First-principles data

1. As3Ho2O12Tl [I4_1/a, No. 88]: r2SCAN+rVV10 volume 11 Å³/atom
2. GaCr14Te28 [P-3]: r2SCAN+rVV10 volume 26 Å³/atom
3. AlInO8P2 [C2/m, No. 12]: PBE0 volume 11 Å³/atom
4. CoNiGa2 [Fm-3m]: r²SCAN volume 12 Å³/atom
5. TiNi5Te2 [I4/mmm]: r²SCAN volume 17 Å³/atom
6. As2Cs3CuNa2 [P6_3/mmc, No. 194]: r2SCAN+rVV10 volume 34 Å³/atom
7. Cu8Mo3Te16W [P-4m2, No. 115]: r2SCAN+rVV10 volume 28 Å³/atom
8. B2BeFe2 [P4/mbm, No. 127]: r²SCAN volume 8 Å³/atom
9. NaScSiO4 [Pnma]: r²SCAN volume 12 Å³/atom
10. AlO3Rb3 [P2_1/c, No. 14]: r²SCAN volume 20 Å³/atom
11. AgAlCuGaS4 [P222_1, No. 17]: r2SCAN+rVV10 volume 20 Å³/atom
12. Co2GeZr [Fm-3m, No. 225]: r²SCAN volume 14 Å³/atom
13. As4S6 [Fd-3m]: r2SCAN+rVV10 volume 32 Å³/atom [experimental value: As4S6 (P21/c): volume 23.14 Å³/atom (diffraction)]
14. beta-InSe: rev-vdW-DF2 volume 30 Å³/atom
15. Cd2ZnTe2Se [Cmc21]: r2SCAN+rVV10 volume 30 Å³/atom
16. Ni3Ga4Ge3 [Im-3m]: r²SCAN volume 15 Å³/atom
17. NaMn2FeO6 [C2/m]: r2SCAN+U volume 12 Å³/atom
18. Au2BaO4 [I4_1/a, No. 88]: r²SCAN volume 15 Å³/atom [experimental value: volume 15.14 Å³/atom (diffraction)]
19. Na2SSe [P-3m1, No. 164]: r2SCAN+rVV10 volume 23 Å³/atom
20. C3NTaWZr2 [P3m1, No. 156]: r²SCAN volume 12 Å³/atom
21. Ag9Te4 [I4_122, No. 98]: r2SCAN+rVV10 volume 23 Å³/atom
22. CuAu-ordered GaInP2: r2SCAN+rVV10 volume 23 Å³/atom
23. CdN4ZnZr2 [P3m1, No. 156]: HSE volume 13 Å³/atom
24. LaTiTaO6 [P312]: r²SCAN volume 14 Å³/atom
25. La5Tl3 [I4/mcm, No. 140]: r²SCAN volume 33 Å³/atom
26. LaN3PtTh [Imm2, No. 44]: r²SCAN volume 15 Å³/atom
27. Cu5N18Zr12 [P-62m, No. 189]: GGA-PBEsol volume 13 Å³/atom
28. Ce4O11Tl2 [P2_1/c, No. 14]: r²SCAN volume 14 Å³/atom
29. La4Ru [I4_1/amd, No. 141]: r²SCAN volume 35 Å³/atom
30. GeNaP [P6_3mc, No. 186]: r²SCAN volume 22 Å³/atom
31. Co8GeY3 [P6_3/mmc, No. 194]: r²SCAN volume 15 Å³/atom
32. Ni2Te2Ti [Pnma, No. 62]: r²SCAN volume 20 Å³/atom